Simulation summary

low quartz (silica) | LDA (remark: doubtful: it includes the strain energy of another functional's geometry) | E_form: -3.04 eV/atom [experiment: formation enthalpy = -910.9 kJ/mol, or -3.147 eV/atom (low quartz (α-quartz), 298 K)]
Cd3Hg3Se5Te in #156, neutral vacancy on the Se sublattice (V(Se)) (site 5 of 5), 36-atom supercell, referenced to the pure elements | PBEsol | ΔEf: 1.58 eV
(010)-oriented Y2ScNbO7 surface in #8, d_slab = 9.6 Å | PBE | EA: 1.88 eV
(111)-oriented vacancy-ordered double perovskite cesium tin(IV) chloride surface in #225, d_slab = 6.2 Å | HSE06@PBE | computed energy band gap: 4.21 eV [experiment: bulk Cs2SnCl6 (cubic vacancy-ordered perovskite, Fm-3m): optical gap = 4.4 eV (powder, optical absorption)]